DFT results

Formula, Symmetry, Case, lab value, Theory, Remark, Volume per atom [Å3/atom]
rock-salt tin monoselenide, Fm-3m, -, volume = 27.27 Å³/atom (diffraction), DFT-PBEsol, -, 26.3
MgWMn2B4, Pmmm, -, -, HISS, -, 9.2
orthorhombic Sr2Ca2SiGe, Imma, -, -, DFT-PBEsol, -, 30.6
monoclinic Ca2Sc2O5, C2/m, -, -, DFT-r2SCAN, -, 13.0
monoclinic C6H2F4 (tetrafluorobenzene), P21/c, -, "volume = 11.81 Å³/atom (173 K, diffraction)", DFT (LDA), -, 9.8
rhombohedral Ti3MoN4, R-3m, "biaxial ε_∥ = +2%, (0001) plane", -, DFT-r2SCAN, -, 9.9
orthorhombic Fr2Sb3, Fmmm, -, -, DFT-PBEsol, -, 48.7
triclinic Mn5FePt2Ni8, P-1, -, -, DFT-r2SCAN, doubtful: this method may have relaxed the cell to another structure than the given one, 12.4
rhombohedral SrTiH4, R-3m, P = 6 GPa, -, DFT-HSE06, -, 9.8
orthorhombic Ti5C4N, Immm, "biaxial ε_∥ = +0.75%, (010) plane", -, DFT-PBEsol, -, 9.9
orthorhombic Cu2GaAlSe4, Aem2, -, -, PET-OMat-S (machine-learned potential), -, 22.5
tetragonal Cu3AgSn5, I-4m2, -, -, DFT-PBEsol, -, 20.6
C18H8N4Te2, C2/m, -1% biaxial strain in the (001) plane, -, HSE06+D3(BJ), -, 10.7
B20 iron monosilicide, -, -, -, DFT-PBEsol, -, 10.7
trigonal Ca2MnI6, P-31m, P = 1 GPa, -, r2SCAN+rVV10, -, 36.3
hexagonal BaIn2, P6/mmm, -, -, DFT-PBEsol, -, 32.2